Computed values

- Ta2W4Mo [R-3m]: DFT (PBEsol) bulk modulus 284 GPa
- Ti3AsN2 [P63/mmc]: MS2 density of states within about 0.4 eV of the Fermi level 0.496 states/eV per atom
- L12 ZrRh3 [Pm-3m], +3.6% biaxial strain in the (111) plane, other dimensions held: DFT (PBEsol) (remark: without LO-TO splitting) highest zone-center phonon 187 cm⁻¹
- Li$_3$PS$_3$ [R3m]: SevenNet-l3i5 (machine-learned potential) (remark: without LO-TO splitting) highest zone-center phonon 396 cm⁻¹
- TaK$_2$SBr$_5$ [I4mm]: DFT (r2SCAN) density 4.050 g/cm³, mean distance to the nearest neighbour 2.745 Å, lattice constant a 7.284 Å, lattice constant c 10.67 Å, mean distance from the K site to its 12 nearest neighbours 3.688 Å
- NiK$_4$P$_2$S$_8$ [P$\bar{1}$]: HISS+SOC volume 26.6 Å³ per atom
- AgPdC$_4$N$_4$ [Cmcm]: r2SCAN+D3(BJ) density of states within about 0.4 eV of the Fermi level 0.267 states/eV per atom
- In2Ni2BiSb [P-4m2]: LAK (remark: doubtful: it includes the strain energy of another functional's geometry) energy of mixing from InNiSb and InNiBi in the F-43m structure 2.643 meV/atom
- NbMo2 [Cmcm]: DFT (PBEsol) (remark: without LO-TO splitting) highest zone-center phonon 264 cm⁻¹
- InKH$_2$F$_4$ [I422]: vdW-DF2 formation energy -2.19 eV per atom
- CuLaY [Cmcm]: WC lowest optical phonon at the zone centre (negative if imaginary) 59.25 cm⁻¹
- Ag$_2$SiSeTe$_2$ [Cmc2$_1$]: DFT (PBEsol) shear modulus (Hill average) 14.83 GPa, Young's modulus (Hill average) 40.56 GPa, Poisson's ratio (Hill average) 0.368, longitudinal speed of sound in a polycrystal 3.487 km/s, transverse speed of sound in a polycrystal 1.594 km/s
- GaBP$_2$ [R3m]: r2SCAN+D3(BJ) formation energy -0.24 eV per atom
- wurtzite BAs [P63mc], +1% biaxial strain in the (10-10) plane: PET-OMat-S (machine-learned potential) mean lattice thermal conductivity at 300 K 801.8 W/(m K), lattice thermal conductivity across the c axis at 300 K 871.1 W/(m K), lattice thermal conductivity along the c axis at 300 K 663.0 W/(m K), mean lattice thermal conductivity at 300 K with a single isotope of each element 900.4 W/(m K); vs experiment: unstrained BAs (F-43m): thermal conductivity = 2400 W/(m K) (295 K, nanosecond TDTR with no transducer), thermal conductivity = 1000 W/(m K); unstrained BAs (zincblende, F-43m): thermal conductivity = 11.4 W/(cm K)
- Nb$_2$TiN [P4/nmm], on the lattice of HfNb2N: DFT (r2SCAN) density of states within about 0.2 eV of the Fermi level 0.678 states/eV per atom
- In$_3$P$_2$As [Pmm2]: DFT (r2SCAN) calculated smallest direct gap 0.662 eV
- ZnMgSSe [Pmm2], +2% biaxial strain in the (001) plane: DFT (PBEsol) volume 22.7 Å³ per atom
- NiPdGe [P4/nmm], -0.75% biaxial strain in the (110) plane: r2SCAN+rVV10 density of states within about 0.2 eV of the Fermi level 0.158 states/eV per atom
- Pt$_3$Se$_4$Te$_2$ [P3m1], -0.8% uniaxial strain along [11-20]: HSE06+D3(BJ) density of states within about 0.2 eV of the Fermi level 0.230 states/eV per atom, energy relative to the unstrained cell 0.599 meV/atom, uniaxial stress, positive in tension -1.186 GPa
- NbTaNa$_2$O$_6$ [Imm2]: HISS calculated smallest direct gap 4.346 eV
- rock-salt CdS [Fm$\bar{3}$m]: sX-LDA calculated smallest direct gap 2.236 eV; vs experiment: CdS (wurtzite, P63mc): band gap = 2.5 eV
- Co$_4$Mn$_3$Si [I4/mmm]: DFT (PBEsol) magnetic moment 1.62 μB per atom
- IrCuAl2 [Fm-3m]: optB88-vdW volume 13.7 Å³ per atom
- Bi$_2$Ca$_4$O [I4/mmm]: PET-OMat-S (machine-learned potential) volume 27.0 Å³ per atom